Calculated properties

formula; space group; case; method; remark; result; lab value
Ba4ICl7; Pm; neutral H interstitial, 24-atom cell; DFT-LDA; -; "theoretical widest gap in the density of states around E_F 1.476 eV; theoretical HOMO-LUMO gap 1.167 eV"; -
ordered Hf0.5Zr0.5SiO4; C2/m, monoclinic; -; HSE06@PBE; -; "theoretical widest gap in the density of states around E_F 4.605 eV; theoretical HOMO-LUMO gap 4.605 eV"; -
Hf3Se5S; -; Te replacing S in a sheet, 1 out of 4; hybrid DFT (HSE06); -; "theoretical widest gap in the density of states around E_F 1.328 eV; theoretical HOMO-LUMO gap 1.328 eV"; -
ordered GeS0.25Se0.75; Pm, monoclinic; Al replacing Ge (site 1 of 4), 12.5% Al substitution; mBJ; -; "theoretical widest gap in the density of states around E_F 0.520 eV; theoretical HOMO-LUMO gap 0.000 eV"; GeS0.25Se0.75 (alloy, Pnma): band gap 1.27 eV (nanostructure, diffuse reflectance)
ordered Hf0.5Zr0.5O2; I41/a, tetragonal; -; DFT-LDA; -; "theoretical widest gap in the density of states around E_F 4.151 eV; theoretical HOMO-LUMO gap 4.151 eV"; -
body-centered tetragonal zinc oxide; -; neutral O vacancy, simulation box of 32 atoms; PBE0@PBE; -; "theoretical widest gap in the density of states around E_F 3.283 eV; theoretical HOMO-LUMO gap 3.283 eV"; undoped ZnO (wurtzite, P63mc): band gap 3.2 eV
ordered Cd0.75Zn0.25Se0.75Te0.25; P3m1, trigonal; -; hybrid DFT (HSE06); -; "theoretical widest gap in the density of states around E_F 1.521 eV; theoretical HOMO-LUMO gap 1.521 eV"; -
ordered W0.5Mo0.5S0.5Se1.5; P3m1, trigonal; -; r2SCAN+rVV10; -; "theoretical widest gap in the density of states around E_F 0.834 eV; theoretical HOMO-LUMO gap 0.834 eV"; -
ordered NaTa0.5Nb0.5O3; R-3, rhombohedral; -; DFT (PBE); -; "theoretical widest gap in the density of states around E_F 2.405 eV; theoretical HOMO-LUMO gap 2.405 eV"; -
ordered Ga0.5Al0.5As; P1, triclinic; neutral Ga antisite on the Al site (site 1 of 2), simulation box of 36 atoms; DFT (PBE); -; "theoretical widest gap in the density of states around E_F 0.854 eV; theoretical HOMO-LUMO gap 0.854 eV"; -
potassium phosphide (K3P); P63/mmc, hexagonal; -; HSEsol; -; "theoretical widest gap in the density of states around E_F 0.999 eV; theoretical HOMO-LUMO gap 0.999 eV"; -
ordered In0.25Ga0.25Al0.5N; P-42m, tetragonal; Pb replacing Ga, 1 out of 4; DFT (PBEsol); -; "theoretical widest gap in the density of states around E_F 0.969 eV; theoretical HOMO-LUMO gap 0.000 eV"; -
wurtzite magnesium oxide; P63mc, hexagonal; In replacing Mg, 1 out of 18; DFT (PBEsol); -; "theoretical widest gap in the density of states around E_F 2.749 eV; theoretical HOMO-LUMO gap 0.000 eV"; undoped MgO (Fm-3m): band gap 7.6 eV
sodium chloride (NaCl); -; -; HSE06@PBE; -; "theoretical widest gap in the density of states around E_F 6.514 eV; theoretical HOMO-LUMO gap 6.514 eV"; optical gap 7.9 eV (lowest absorption peak)
lithium hydride (LiH); R-3m, rhombohedral; Mn replacing Li, doped at 1 in 16, biaxially strained by -2.4% in the (111) plane; DFT (r2SCAN); -; "theoretical widest gap in the density of states around E_F 1.952 eV; theoretical HOMO-LUMO gap 1.199 eV"; -
Cd4Zn2Se3Te3; Cm; -; PBE+SOC; -; "theoretical widest gap in the density of states around E_F 0.268 eV; theoretical HOMO-LUMO gap 0.268 eV"; -
SnPb3Se4; R-3m, rhombohedral; -; revTPSS; -; "theoretical widest gap in the density of states around E_F 0.215 eV; theoretical HOMO-LUMO gap 0.215 eV"; -
ZrSi5N8; I-4; neutral Si vacancy (site 1 of 2), 28-atom cell; HSE06@PBE; doubtful; theoretical widest gap in the density of states around E_F 1.431 eV; -
β-copper(I) iodide; P63mc, hexagonal; -; LAK; -; "theoretical widest gap in the density of states around E_F 2.086 eV; theoretical HOMO-LUMO gap 2.086 eV"; CuI (zincblende, F-43m): band gap 3.1 eV
SnSiO4; P-421m; Nb substituting for Sn, 1 in 4; HSE03; doubtful; theoretical widest gap in the density of states around E_F 1.881 eV; -
Cs2PdHgI6; I4/mmm; neutral Hg-on-Pd antisite, 40-atom cell; HSE06@PBE; -; "theoretical widest gap in the density of states around E_F 1.028 eV; theoretical HOMO-LUMO gap 1.028 eV"; -
ordered Ge0.125Si0.875; C2/m, monoclinic; -; hybrid DFT (HSE06); -; "theoretical widest gap in the density of states around E_F 1.198 eV; theoretical HOMO-LUMO gap 1.198 eV"; -
HfZrTi2O8; Pm; neutral Ti vacancy (site 1 of 2), 24-atom cell; PBE+U; -; "theoretical widest gap in the density of states around E_F 2.376 eV; theoretical HOMO-LUMO gap 0.515 eV"; -
GaAlO3; R32, rhombohedral; -; PBEsol+D3; -; "theoretical widest gap in the density of states around E_F 3.962 eV; theoretical HOMO-LUMO gap 3.962 eV"; GaAlO3 (alloy, R-3c): band gap 6.45 eV (film, XPS energy-loss onset)